Simulation summary

ZnCdSSe (space group P3m1)
functional: r2SCAN
remark: doubtful: it includes the strain energy of another functional's geometry
formation enthalpy: -0.8 eV/atom

SnPb (space group R-3m)
functional: PET-OMat-S (machine-learned potential)
ΔE relative to F222: -46.52 meV/atom

Mo2W2ScHf (space group Imm2)
functional: PET-MAD-S 1.6 (machine-learned potential)
B0: 165 GPa

Ti3V2S2Se8 (space group P3m1)
functional: PBE+D3(BJ)
net magnetic moment μ: 0.1 μB per atom

nickel metavanadate (NiV2O6), 2D form
functional: PBEsol+U
E_vac − E_CBM: 4.5 eV

GeSnF4 (space group P4/nmm)
functional: HSE06@PBE
calculated Eg: 3.8 eV

B2 AuLu, +1% biaxial strain in the (001) plane
functional: LDA
near-Fermi-level density of states (DOS, window half-width ≈ 0.2 eV): 0.491 states/eV per atom
Fermi-surface average of vF: 6.969 10⁵ m/s

nickel oxide (NiO) (space group R-3m), +3% biaxial strain in the (0001) plane, other dimensions held
functional: AM05
max. atomic spin moment ms: 1.294 Bohr magnetons
experimental value: unstrained NiO (rhombohedral, R-3m): ordered moment = 2 μB (for Ni, neutron diffraction)

rutile tin dioxide, +1.2% biaxial strain in the (110) plane
functional: PET-MAD-S 1.6 (machine-learned potential)
mean atomic volume: 12 A^3/atom
experimental value: unstrained SnO2 (P42/mnm): volume = 11.92 Å³/atom (diffraction)

NbHf2TiO8 (space group P2), +1.5% uniaxial strain along [010]
functional: PBE
max. atomic spin moment ms: 0.353 Bohr magnetons

MnCuP (space group P4/nmm), +1.2% uniaxial strain along [100]
functional: MACE-MPA-0 (machine-learned potential)
mean atomic volume: 12 A^3/atom

Ti3CN2 (space group Immm)
functional: PBEsol
near-Fermi-level density of states (DOS, window half-width ≈ 0.2 eV): 0.353 states/eV per atom

zinc metasilicate (ZnSiO3) (space group C2/m)
functional: PBE
formation enthalpy: -2.1 eV/atom
experimental value: ZnSiO3 (phase not stated): formation enthalpy = -1260 kJ/mol (298 K)

Al2ScYN4 (space group Pmm2), -3% biaxial strain in the (001) plane
functional: HSE03
calculated Eg: 1.5 eV

NaCl-type terbium nitride
functional: WC
net magnetic moment μ: 3.1 μB per atom
experimental value: saturation moment per atom = 3.15 μB (0 K)

double perovskite MoNiBa2O6
functional: vdW-DF-cx
remark: not the ground state
net magnetic moment μ: 0.2 μB per atom

CuSn3O4 (space group P4/mmm)
functional: PBE
volumetric mass density: 5.748 g/cm³
mean distance to the closest neighbouring atom: 2.144 Å
lattice parameter a: 3.415 Å
cell parameter along the c axis: 11.98 Å
Cu-site bond length averaged over the 6 nearest neighbours: 2.242 Å

WTeSe, sheet, +1.5% biaxial strain in its plane
functional: HSE03
calculated direct gap Eg,dir: 1.599 eV

TaVS5 (space group I4mm), at 1.5 GPa
functional: PBE
volume strain εV: -2.828 %

BaCaVO4 (space group I4mm)
functional: PBE
near-Fermi-level density of states (DOS, window half-width ≈ 0.2 eV): 0.354 states/eV per atom
spin polarization near EF: 83.50 %
max. atomic spin moment ms: 0.736 Bohr magnetons

MgTiO3 (space group C2/m), +4.5% biaxial strain in the (001) plane
functional: PBEsol
calculated Eg: 2.9 eV
experimental value: unstrained MgTiO3 (R-3): band gap = 3.7 eV (298 K)

Si2CGe (space group P3m1), -0.5% biaxial strain in the (0001) plane
functional: GFN1-xTB (tight binding)
near-Fermi-level density of states (DOS, window half-width ≈ 0.4 eV): 0.116 states/eV per atom
energy relative to the unstrained structure: 0.517 meV/atom
mean biaxial stress (tension positive): -1.022 GPa

W2CuMgO8 (space group P2)
functional: revTPSS
remark: doubtful: it includes the strain energy of another functional's geometry
formation enthalpy: -1.9 eV/atom

MnCl2 (space group P42/nmc), on the lattice of ZnCl2
functional: LDA
max. atomic spin moment ms: 4.346 Bohr magnetons